Simulation summary

YTi$_{2}$N$_{3}$ (I4/mmm) / HSE06 / E$_{form}$: -1.61 eV/atom
Mg$_{2}$Rh (I4/mcm) / WC / electronic density of states near the Fermi level (within about 0.2 eV): 0.351 states/eV per atom
Cd$_{5}$ZnSeS$_{3}$Te$_{2}$ (Cm), -3% biaxial strain in the (010) plane, other dimensions held / Stillinger-Weber (force field) / E$_{strain}$: 22.14 meV per atom / direction-averaged in-plane stress σ$_{ip}$ (positive for tension): -4.595 GPa
Cu$_{2}$InGaSeTe$_{3}$ (P1), at 6 GPa / PBEsol (remark: without LO-TO splitting) / maximum zone-center phonon frequency (no LO-TO splitting): 252 1/cm
TiTa$_{4}$ (R$\bar{3}$m) / r²SCAN (remark: without LO-TO splitting) / maximum zone-center phonon frequency (no LO-TO splitting): 189 1/cm
ordered Zr$_{0.5}$Ti$_{0.5}$Au$_{4}$ (P4/m) / HISS+SOC / calculated bandgap: 0.00 eV
Li$_{2}$Pd$_{3}$O$_{4}$ (Immm) / r2SCAN+rVV10 / calculated bandgap: 0.59 eV
AgPd$_{2}$Pt$_{5}$ (Amm2) / r2SCAN-L / volume per atom: 15.8 Å3/atom
NaHgBiF6 (P3) / SevenNet-l3i5 (machine-learned potential) / lowest optical phonon frequency at Γ (imaginary shown as negative): 43.88 1/cm
SrHfV$_{2}$O$_{8}$ (C2/m), -1.5% uniaxial strain along [001] / r²SCAN / lowest optical phonon frequency at Γ (imaginary shown as negative): 39.76 1/cm / orientationally averaged electronic relative permittivity ε$_{r}$,∞: 3.618 / directionally averaged long-wavelength refractive index: 1.902
Mg2RuCd (Imm2), on the lattice of Mg2RuIn / r²SCAN / electrical resistivity at 300 K: 22.7 μΩ·cm
Ca$_{2}$SnTe$_{3}$ (P$\bar{3}$m1) / PBEsol / compression modulus: 42 GPa
LaScP2 (R-3m) / HSE06 / calculated bandgap: 0.00 eV
BaCu2Se2 (P-3m1) / SevenNet-0 (machine-learned potential) / E$_{form}$: -0.84 eV/atom
Ta$_{5}$VC$_{3}$ (P3m1) / PBEsol / compression modulus: 263 GPa
Ag$_{2}$Ga$_{2}$S$_{3}$Se (R3m) / BEEF-vdW / electronic density of states near the Fermi level (within about 0.2 eV): 0.458 states/eV per atom
Eu$_{2}$Cu$_{2}$SiGe (P$\bar{6}$m2) / r²SCAN / elastic tensor component C$_{13}$: 44.85 GPa / elastic tensor component C$_{33}$: 75.98 GPa / elastic tensor component C$_{44}$: 41.25 GPa / maximum spin magnetic moment on a single atom: 6.711 μ_B / ν$_{VRH}$: 0.268 / v$_{L}$ (polycrystal): 4.124 km s⁻¹
K$_{2}$SnCd$_{2}$Te$_{4}$ (C2/m) / DSH / calculated min. direct gap: 2.088 eV
ordered Sc$_{0.5}$Al$_{0.5}$N (R$\bar{3}$m), -1.6% uniaxial strain along [11-20] / r2SCANh / calculated bandgap: 1.82 eV
Be$_{2}$Zn$_{3}$S$_{4}$Te (R3m) / r²SCAN / lowest optical phonon frequency at Γ (imaginary shown as negative): 49.75 1/cm / lattice thermal conductivity (κ$_{xx}$ + κ$_{yy}$ + κ$_{zz}$)/3 at 300 K: 16.51 W m-1 K-1 / κ$_{lat}$ ⊥ c at 300 K: 18.33 W m-1 K-1 / Tr(κ$_{L}$)/3 at 300 K with zero isotopic mass variance: 17.94 W m-1 K-1
BaSrPtBr (P2$_{1}$/m), on the lattice of BaSrPtI / OFR2 / electronic density of states near the Fermi level (within about 0.2 eV): 0.410 states/eV per atom
zirconium monosulfide (ZrS) (P4/nmm), -0.8% biaxial strain in the (110) plane / rev-vdW-DF2 / electronic density of states near the Fermi level (within about 0.2 eV): 0.665 states/eV per atom / E$_{strain}$: 2.409 meV per atom / direction-averaged in-plane stress σ$_{ip}$ (positive for tension): -2.806 GPa
scheelite-type lutetium orthovanadate (I4$_{1}$/a) / HSE06 / calculated bandgap: 4.18 eV; vs measured: LuVO4 (I41/amd): band gap = 3.87 eV (luminescence excitation spectra)
Li3Cl2At (Imm2), +1.2% biaxial strain in the (001) plane / rev-vdW-DF2 / E$_{strain}$: 0.210 meV per atom / direction-averaged in-plane stress σ$_{ip}$ (positive for tension): 0.093 GPa